Simulation summary

crystal	space group	system	functional	computed min. direct gap [eV]	measured
rock-salt CsH	Fm$\bar{3}$m	-	GW (G0W0@PBE)	4.159	band gap 4.4 eV (at zero pressure)
stishovite (SiO$_{2}$)	P4$_{2}$/mnm	-	DFT (PBE)	5.141	optical gap 8.75 eV (single crystal, 290 K, optical absorption threshold)
B1 LiCl	-	-	PBE0@PBE	8.674	band gap 9.5 eV (NaCl structure, approximate value)
ZnTe	-	-3.6% isotropic strain within the (001) plane	HSE06 hybrid DFT	2.277	unstrained ZnTe (F-43m): band gap 2.26 eV (298 K)
Al$_{2}$PSb	P$\bar{4}$m2	in the Al$_{2}$PAs lattice	HSE06 hybrid DFT	1.070	-
rutile SnO$_{2}$	P4$_{2}$/mnm	+1.5% isotropic strain within the (001) plane	DFT (PBEsol)	0.713	unstrained SnO2 (rutile, P42/mnm): band gap 3.5 eV
B$_{2}$NP	P$\bar{4}$m2	uniaxially strained by -0.5% along [001]	DFT (PBE)	0.505	-
cubic BN	-	biaxially strained by +2% in the (001) plane, cell otherwise fixed	BLYP	8.396	BN (hexagonal (h-BN), P63/mmc): smallest direct gap 6.4 eV (film, 300 K, photocurrent spectroscopy)
KNa$_{2}$Sb	Fm$\bar{3}$m	-	GW (G0W0@PBE)	1.590	band gap 1.0 eV (cubic, AlCu2Mn type, p-type)
Zn$_{2}$STe	P$\bar{4}$m2	+3% isotropic strain within the (001) plane	HSEsol	1.864	-
vacancy-ordered double perovskite Cs$_{2}$PbCl$_{6}$	-	-	LAK	1.476	-
wurtzite ZnO	P63mc	-	DFT (PBE)	0.734	band gap 3.3 eV (adamantine, 300 K)
wurtzite CdSe	-	-	HSE06@PBE	1.434	band gap 1.74 eV (300 K)
ThCr2Si2-type BaCu$_{2}$S$_{2}$	-	biaxially strained by +3% in the (001) plane, cell otherwise fixed	DFT-LDA	0.249	unstrained BaCu2S2 (α, Pnma): band gap 2.3 eV
InAl$_{2}$N$_{3}$	P$\bar{3}$m1	-	PBE0@PBE	4.909	-
InAlP$_{2}$	P3m1	-	PBE+SOC	1.614	Al0.5In0.5P (alloy, F-43m): smallest direct gap 2.69 eV (film, 5 K)
BP	F$\bar{4}$3m	in the BAs lattice	DFT (PBE)	3.213	BP (F-43m): smallest direct gap 4.25 eV (film, photo- and electroreflectance)
α-Li$_{2}$O	-	at a pressure of 6 GPa	GW (G0W0@LDA)	8.794	-
GaAlAs$_{2}$	P3m1	uniaxially strained by +3.6% along [0001]	revTPSS	0.778	-
Ga$_{4}$PAs$_{3}$	P$\bar{4}$3m	-	HSE06 hybrid DFT	1.711	Ga4PAs3 (alloy, F-43m): band gap 1.72 eV (film, photoluminescence)
delafossite AgInO2	R-3m	-	PBE+SOC	1.048	smallest direct gap 3.0 eV (3-layer polytype, powder, diffuse reflectance)
antifluorite Na$_{2}$Te	-	-	PBEsol+SOC	1.770	-
cubic KTaO$_{3}$	-	-1.2% isotropic strain within the (001) plane	HSE06@PBE	4.553	unstrained KTaO3 (Pm-3m): smallest direct gap 4.15 eV (295 K, spectroscopic ellipsometry)
wurtzite BeO	P63mc	-1% biaxial strain in the (0001) plane	GW (G0W0@PBEsol)	10.57	unstrained BeO (wurtzite, P63mc): band gap 10.5 eV (approximate value)